Simulation summary

We ran isotropic Eliashberg theory in r2SCAN on AlLi4Sr (P6/mmm) and found that its superconducting transition temperature from isotropic Eliashberg theory is 0.5 K.

We ran isotropic Eliashberg theory in PBEsol on RhHgTl3 (C2/m) and found that its superconducting transition temperature from isotropic Eliashberg theory is 1.1 K.

When Sc4GeS3 (R-3m) (spin-orbit: if heavy) is calculated with isotropic Eliashberg theory in r2SCAN, the superconducting transition temperature from isotropic Eliashberg theory is 1.5 K.

When Sb2Sc3Se (P-3m1) (spin-orbit: if heavy) is calculated with Eliashberg theory (on r2SCAN's linear response, with PBEsol's spin-orbit correction), the superconducting transition temperature from isotropic Eliashberg theory is 0.0 K, the superconducting transition temperature from anisotropic Eliashberg theory in r2SCAN, including any correction for spin-orbit coupling is 0.0 K, the λep is 0.26, the α²F-weighted log-average phonon energy from r2SCAN, including any correction for SOC is 18.0 meV, the γ (r2SCAN, with SOC correction if any) is 5.93 mJ/(mol K²) and the λ⟨ω²⟩ (r2SCAN, with any SOC correction) is 104 meV².

We ran isotropic Eliashberg theory in r2SCAN on Er2Ga5Pd3 (Cmc2_1) and found that its superconducting transition temperature from isotropic Eliashberg theory is 1.1 K.

When SeTa2 (P4/nmm) is calculated with isotropic Eliashberg theory in PBEsol, the superconducting transition temperature from isotropic Eliashberg theory is 5.9 K. As measured, it has a superconducting temperature of 3.8 K (by susceptibility, resistivity and heat capacity, on a polycrystal).

When DyPdZn (P-62m) is calculated with isotropic Eliashberg theory in r2SCAN, the superconducting transition temperature from isotropic Eliashberg theory is 2.4 K.

When As2TeY3 (C2/m) is calculated with isotropic Eliashberg theory in r2SCAN, the superconducting transition temperature from isotropic Eliashberg theory is 0.0 K.

When C5Ta2Zr4 (C2/m) is calculated with isotropic Eliashberg theory in r2SCAN, the superconducting transition temperature from isotropic Eliashberg theory is 0.1 K.

We ran isotropic Eliashberg theory in PBEsol on Zr3ZnS (Cmcm) and found that its superconducting transition temperature from isotropic Eliashberg theory is 2.6 K.

When C2NbV2 (R-3m) is calculated with isotropic Eliashberg theory in r2SCAN, the superconducting transition temperature from isotropic Eliashberg theory is 0.5 K.

We ran isotropic Eliashberg theory in PBEsol on CTaV2 (P4/nmm) and found that its superconducting transition temperature from isotropic Eliashberg theory is 2.0 K.

We ran isotropic Eliashberg theory in r2SCAN on B2NdRu2 (Fddd) (spin-orbit: if heavy) and found that its superconducting transition temperature from isotropic Eliashberg theory is 1.0 K.

When Ho5ZnSe4 (I4/m) is calculated with isotropic Eliashberg theory in r2SCAN, the superconducting transition temperature from isotropic Eliashberg theory is 0.0 K.

We ran isotropic Eliashberg theory in PBEsol on Ag7Ga3Li2 (I4/mmm) and found that its superconducting transition temperature from isotropic Eliashberg theory is 0.4 K.

When RhSm4Tl (F-43m) is calculated with isotropic Eliashberg theory in r2SCAN, the superconducting transition temperature from isotropic Eliashberg theory is 0.6 K.

We ran Eliashberg theory (on r2SCAN's linear response, with PBEsol's spin-orbit correction) on PdAu2Pb2 (R-3m) (spin-orbit: if heavy) and found that its superconducting transition temperature from isotropic Eliashberg theory is 1.3 K, its superconducting transition temperature from anisotropic Eliashberg theory in r2SCAN, including any correction for spin-orbit coupling is 1.3 K, its λep is 0.66, its α²F-weighted log-average phonon energy from r2SCAN, including any correction for SOC is 5.6 meV, its γ (r2SCAN, with SOC correction if any) is 8.48 mJ/(mol K²) and its clean-limit λL (r2SCAN, SOC-corrected where applicable) is 38 nm.

We ran isotropic Eliashberg theory in r2SCAN on BaZnIn (Pnma) (spin-orbit: if heavy) and found that its superconducting transition temperature from isotropic Eliashberg theory is 3.2 K.

We ran isotropic Eliashberg theory in PBEsol on Ba7Pd5 (C2/m) and found that its superconducting transition temperature from isotropic Eliashberg theory is 0.0 K.

We ran isotropic Eliashberg theory in PBEsol on Pd2CuSi4 (R-3m) and found that its superconducting transition temperature from isotropic Eliashberg theory is 5.8 K.

When zirconium carbosulfide (Zr2CS) (R-3m) (spin-orbit: if heavy) is calculated with isotropic Eliashberg theory in r2SCAN, the superconducting transition temperature from isotropic Eliashberg theory is 0.2 K.

We ran isotropic Eliashberg theory in r2SCAN on BCSc (Cmcm) and found that its superconducting transition temperature from isotropic Eliashberg theory is 0.0 K.

When GeNiPd (P4/nmm) is calculated with isotropic Eliashberg theory in r2SCAN, the superconducting transition temperature from isotropic Eliashberg theory is 0.0 K.

We ran isotropic Eliashberg theory in r2SCAN on Pb2La4ICl2 (P-3m1) and found that its superconducting transition temperature from isotropic Eliashberg theory is 0.0 K.